DFT results

Formula  Symmetry  System  Functional  Remark  Highest phonon wavenumber at q = 0 (without LO–TO splitting) [cm-1]  lab value
TiVMoCo  F-43m  -  MACE-MPA-0 (machine-learned potential)  without LO-TO splitting  215  -
SnCGeSi5  Pmm2, orthorhombic  under +6.75% shear between [001] and [010]  DFT-PBEsol  without LO-TO splitting  677  -
BaSrAgBi  F-43m, cubic  under 6 GPa pressure  DFT-PBEsol  without LO-TO splitting  120  -
GaBP2  P3m1, trigonal  biaxial ε_∥ = +3%, (0001) plane  DFT-r2SCAN  without LO-TO splitting  732  -
Ti8PbGe3  Imm2  at 5 GPa  PET-MAD-S 1.6 (machine-learned potential)  without LO-TO splitting  319  -
Ti3GaC  Cmcm, orthorhombic  uniaxial strain ∥ [001]: -0.8%  DFT-PBEsol  without LO-TO splitting  650  -
ordered Sc0.5Al0.5N  C2/m, monoclinic  -  DFT-r2SCAN  without LO-TO splitting  733  -
sulfurous anhydride (SO2)  P2_1, monoclinic  under 6 GPa pressure  vdW-DF-C09  without LO-TO splitting  1141  SO2 (Aea2) at ambient pressure: highest zone-centre phonon = 1322 cm⁻¹ (infrared absorption)